compound & symmetry & system & theory & remark & result & experiment \\
\hline
rhombohedral NaIrF₆ & #148 & - & r2SCAN+rVV10 & - & net magnetization 0.2 μB/atom & - \\
trigonal Ti₅NbC₃ & #157 & - & PBEsol & - & formation enthalpy -0.6 eV per atom & - \\
monoclinic Cd₂Zn₄S₂TeSe₃ & #5 & - & r2SCAN & - & average volume per atom 24 Å³ per atom & - \\
H3SBr & R3m & +1.5% uniaxial strain along [1-100] & HSE06+D3 & - & lowest q = 0 optical phonon frequency ν_opt (minus sign if imaginary) 106.1 cm^-1 & - \\
monoclinic TlAuI₂ & #12 & - & B1WC & - & average volume per atom 40 Å³ per atom & - \\
orthorhombic Sc₃Zr & #65 & - & r2SCAN & doubtful & intrinsic resistivity at 300 K 98 μΩ cm & - \\
MoRu3 & I4/mmm & - & PBEsol & - & average DOS within approximately ±0.2 eV of the Fermi level 0.891 states/eV per atom; average vF 5.031 10⁵ m/s; ħω_p (directional average) 7.317 eV; ħω_p,ab 7.150 eV; intraband plasma frequency ωp (E ∥ c) 7.640 eV; direction-averaged ρλ 5.846 10⁻¹⁶ Ω m² & - \\
monoclinic LuAlNb₂O₈ & #8 & - & r2SCAN & - & average volume per atom 13 Å³ per atom & - \\
tetragonal HfZr₄Zn₃ & #123 & - & r2SCAN & doubtful: it relaxed to a cell whose proportions differ from the given one's by over 8% & average DOS within approximately ±0.2 eV of the Fermi level 0.694 states/eV per atom & - \\
monoclinic N (elemental nitrogen) & #15 & at 8 GPa & PBEsol+D3(BJ) & without LO-TO splitting & highest-frequency Γ mode without LO–TO splitting 2445 cm^-1 & N2 (Pa-3) at ambient pressure: highest zone-centre phonon = 2328 cm⁻¹ (Raman) \\
hexagonal NaBrF₂ & #194 & at 4 GPa & r2SCAN & without LO-TO splitting & highest-frequency Γ mode without LO–TO splitting 550 cm^-1 & - \\
Na4GaI3Cl2 & Cm & - & r2SCAN & - & formation enthalpy -1.5 eV per atom & - \\
CuAlTe2 & R3m & +4.5% uniaxial strain along [1-100] & PBEsol & - & average DOS within approximately ±0.2 eV of the Fermi level 0.118 states/eV per atom; strain energy 9.415 meV atom⁻¹; σ (uniaxial, tension positive) 2.635 GPa & - \\
sphalerite (zinc(II) sulfide) & - & +2% uniaxial strain along [001], other dimensions held & HSE06 & - & theoretical energy band gap 3.3 eV & unstrained ZnS (cubic, F-43m): band gap = 3.68 eV (298 K) \\
cubic Rb₂PbZnF₆ & #225 & on the lattice of Rb2CdZnF6 & HSE06+BSE & - & binding energy Eb of the lowest-energy direct exciton 1.246 eV; energy of the first bright exciton 4.927 eV; n(589 nm) with excitonic effects 1.733 & - \\
trigonal InAlN₂ & #156 & - & WC & - & theoretical direct band gap 0.931 eV & Al0.5In0.5N (alloy, wurtzite, P63mc): optical gap = 2.56 eV (film, sputtered on sapphire, degenerate n-type 10^20-10^21 cm-3, Burstein-Moss shifted) \\
hcp cadmium metal & - & -1.5% uniaxial strain along [11-20] & r2SCAN & doubtful: two programs disagree under PBEsol & c-axis lattice parameter 5.744 Å; avg. transverse strain εT 0.765 % & unstrained Cd (HCP, P63/mmc): a = 2.979, c = 5.618 Å \\
rhombohedral Mo₃PtSe₈ & #148 & - & PBEsol & - & average DOS within approximately ±0.4 eV of the Fermi level 0.561 states/eV per atom; spin polarisation near the Fermi level -20.00 %; arithmetic mean of the Voigt and Reuss shear moduli 61.77 GPa; modulus of elasticity (Hill average) 159.4 GPa; second-order elastic constant C11 201.7 GPa; second-order elastic constant C12 86.85 GPa & - \\
tetragonal Zr₂Ga & #139 & - & rSCAN & - & theoretical energy band gap 0.0 eV & Zr2Ga (C16, I4/mcm): band gap = 0 eV (a metal, no gap) \\
orthorhombic Ti₆Nb₃NiPd₂ & #65 & - & OFR2 & - & average volume per atom 16 Å³ per atom & - \\
Cu2B2S3Se & C2 & +2% biaxial strain in the (001) plane & PBEsol & - & strain energy 7.343 meV atom⁻¹; mean biaxial stress (tension positive) 4.012 GPa & - \\
hexagonal CaAl₂Si₂ & #194 & - & LDA & - & formation enthalpy -0.3 eV per atom & - \\
Y2Sc3In2N7 & R3m & -4.5% biaxial strain in the (0001) plane, other dimensions held & PBEsol & - & lowest q = 0 optical phonon frequency ν_opt (minus sign if imaginary) 72.01 cm^-1 & - \\
arsenopyrite-type FeAsTe & - & - & LAK & - & average volume per atom 19 Å³ per atom & - \\